Crystal  Symmetry  Method  Result  observed
Sr2Cu2CoO2S2  I4/mmm  r2SCAN  magnetic polarization J 0.00 T  -
Mo2Gd2O7  #88  r²SCAN+U  magnetic polarization J 1.50 T; ferromagnetic stabilization energy relative to the lowest competing magnetic order 1 meV per magnetic atom  Mo2Gd2O7 (cubic pyrochlore, Fd-3m): saturation moment per atom 1.436 μB (powder, 2.5 K, magnetisation)